DFT results

1. (110)-oriented cubic gallium antimonide surface, film 8.6 angstroms in thickness: PBEsol electron affinity 4.05 eV; vs expt.: electron affinity 4.06 eV (single crystal, (110) face, photoelectric threshold minus gap)
2. W2Se3S (Cm), sheet, 1 layer: LDA electron affinity 3.97 eV
3. PtSSe, freestanding sheet: PBE (remark: doubtful) electron affinity 4.55 eV
4. cubic PdCo3Fe4 (Im-3m, No. 229), V(Co)⁰, 32-atom supercell, elemental reference states: PBEsol E_f 1.70 eV
5. (11-20)-oriented trigonal lithium niobate surface, film 5.1 angstroms in thickness: MACE-MPA-0 (machine-learned potential) E_surf 0.80 J/m2
6. IrPdGe (P4/nmm), Zn substituting for Pd, 1 in 8: PBEsol substitution energy -0.44 eV
7. tetragonal diindium pentatelluride (I4/m, No. 87): SCAN formation energy per atom -0.27 eV atom⁻¹; vs expt.: In2Te5 (phase not stated): formation enthalpy -175.3 kJ/mol, or -0.2596 eV/atom (298.15 K)
8. rhombohedral SiSn (R3m, No. 160), Sb(Sn) (site 4 of 5), with 5% antimony: PBE density of electronic states g(E) within roughly 0.4 eV on either side of the Fermi level 0.136 states/eV per atom
9. (010)-oriented monoclinic Pd2RhIr surface (C2/m, No. 12), film 5.4 angstroms in thickness: PBEsol E_surf 2.52 J/m2
10. monoclinic Sb3GaSe4Te2 (Cm, No. 8): LDA lowest q = 0 optical phonon frequency ν_opt (minus sign if imaginary) 37.81 1/cm
11. trigonal MoVN2 (P-3m1, No. 164), Mo(V)⁰, 36-atom supercell, elemental reference states: PBEsol E_f 1.54 eV
12. zinc-blende MgSe (F-43m): PBE formation energy per atom -1.26 eV atom⁻¹; vs expt.: MgSe (phase not stated): formation enthalpy -65.2 kcal/mol (298 K)
13. (11-20)-oriented rhombohedral dicalcium nitride surface (R-3m, No. 166), film 3.6 angstroms in thickness: CHGNet 0.3.0 (machine-learned potential) E_surf 0.42 J/m2
14. hexagonal molybdenum phosphide (P6_3/mmc, No. 194): r2SCAN V/N 14.4 A^3/atom; vs expt.: MoP (P-6m2): volume 14.35 Å³/atom (diffraction)
15. (11-20)-oriented trigonal Al2GaP3 surface (P3m1, No. 156), film 9.7 angstroms in thickness: PBEsol IP 5.58 eV
16. Heusler AlMn2V: PBEsol (remark: doubtful) magnetic moment 0.49 μ_B/atom; vs expt.: saturation moment per atom 0.455 μB (L2_1)
17. monoclinic Al3CuNiCo (C2, No. 5): r2SCAN density of electronic states g(E) within roughly 0.4 eV on either side of the Fermi level 0.399 states/eV per atom
18. (100)-oriented tetragonal WGeSi surface (I4mm, No. 107), film 6.5 angstroms in thickness: PBEsol vacuum work function 4.91 eV
19. trigonal Ga2InPAs2 (P3m1, No. 156), Se(As) (next to 1 Ga and 3 In), with 25% selenium: HSE06 (remark: doubtful) net spin magnetisation per cell 0.492 μB, maximum local spin moment 0.070 μB
20. (11-20)-oriented trigonal InScYN3 surface (P3m1, No. 156), film 8.4 angstroms in thickness: PBE E_surf 1.96 J/m2
21. cubic perovskite barium zirconate, Sb(Zr), 1 out of 7: PBE net spin magnetisation per cell 1 μB, maximum local spin moment 0.167 μB
22. cubic RbCsSCl6 (F-43m, No. 216), vanadium substitutional on S, 1 out of 4: PBEsol substitution energy -4.63 eV
23. TaNbN2 (P-3m1), (10-10) surface, 7.6 Å film: PBEsol (remark: doubtful: it includes the strain energy of another functional's geometry) E_surf 2.55 J/m2
24. PdNi2 (P-3m1): EAM (force field) bulk modulus B 144 GPa